DFT results

With r2SCAN meta-GGA, we obtain for orthorhombic YScIn2N4 (Pmm2) (under uniaxial strain of -1% in the [001] direction) a lattice parameter a of 3.335 angstrom, a b-axis lattice constant of 4.740 angstrom, a cell length c of 6.483 angstrom, a density of 6.796 g/cm³, an average distance from each atom to its closest neighbor of 2.301 angstrom and a shortest center-to-vertex distance in the N coordination polyhedron of 2.278 angstrom.
Calculations on rhombohedral MgLaPtAu (R3m) with r2SCAN meta-GGA yield a lattice parameter a of 4.589 angstrom, a cell length c of 14.75 angstrom, a density of 10.28 g/cm³ and an average distance from each atom to its closest neighbor of 2.835 angstrom.
Calculations on orthorhombic Al4CO4 (Cmc21) (under uniaxial strain of -2% in the [010] direction) with r2SCAN meta-GGA yield a lattice parameter a of 5.765 angstrom, a b-axis lattice constant of 8.368 angstrom, a cell length c of 9.148 angstrom, a density of 2.768 g/cm³, an average distance from each atom to its closest neighbor of 1.796 angstrom and a shortest center-to-vertex distance in the C coordination polyhedron of 1.898 angstrom. In the lab, Al4CO4 (Cmc21) shows a = 5.76, b = 8.537, c = 9.121 Å (diffraction, on the paper's own axes).
Calculations on cubic Fe3Ge (Fm-3m) (under uniaxial strain of +1.2% in the [111] direction) with r2SCAN meta-GGA yield a lattice parameter a of 5.763 angstrom, a density of 8.335 g/cm³, an average distance from each atom to its closest neighbor of 2.487 angstrom, a shortest center-to-vertex distance in the Fe coordination polyhedron of 2.486 angstrom, a maximum first-shell Fe–neighbour separation r_max of 2.523 angstrom and an average Poisson strain of -0.315 %. As measured, Fe3Ge (Fm-3m) has a = 5.77 Å (nanostructure, HAADF-STEM).
With rVV10, we obtain for monoclinic Sn2Pt2S3Se5 (Pm) a lattice parameter a of 5.679 angstrom, a b-axis lattice constant of 3.803 angstrom, a cell length c of 13.10 angstrom, a density of 6.569 g/cm³, an average distance from each atom to its closest neighbor of 2.551 angstrom and an angle β between the conventional lattice vectors a and c of 91.10 degrees.
With r2SCAN meta-GGA, we obtain for RhAsSe (P213) a lattice parameter a of 5.969 angstrom, a density of 8.020 g/cm³, an average distance from each atom to its closest neighbor of 2.443 angstrom, a shortest center-to-vertex distance in the Rh coordination polyhedron of 2.461 angstrom and a maximum first-shell Rh–neighbour separation r_max of 2.518 angstrom. As measured, RhAsSe (pyrite type, Pa-3) has a density of 8.16 g/cm³ (298 K, X-ray density).
Calculations on chalcostibite CuSbS2 (Pnma) (-2.4% biaxial strain in the (001) plane) with HSE06 hybrid DFT yield a lattice parameter a of 5.922 angstrom, a b-axis lattice constant of 3.715 angstrom, a cell length c of 14.87 angstrom, a density of 5.063 g/cm³, an average distance from each atom to its closest neighbor of 2.334 angstrom and a shortest center-to-vertex distance in the Cu coordination polyhedron of 2.299 angstrom. Measurements on CuSbS2 (Pnma) find a = 6.018, b = 3.796, c = 14.495 Å (diffraction, on the paper's own axes). Measurements on unstrained CuSbS2 (chalcostibite, Pnma) find a density of 4.95 g/cm³.
Calculations on tetragonal AlPS4 (I-4) ((001) in-plane biaxial strain of +0.5%) with r2SCAN meta-GGA yield a lattice parameter a of 5.618 angstrom, a cell length c of 8.662 angstrom, a density of 2.262 g/cm³, an average distance from each atom to its closest neighbor of 2.086 angstrom, a shortest center-to-vertex distance in the P coordination polyhedron of 2.049 angstrom and a maximum first-shell P–neighbour separation r_max of 2.049 angstrom.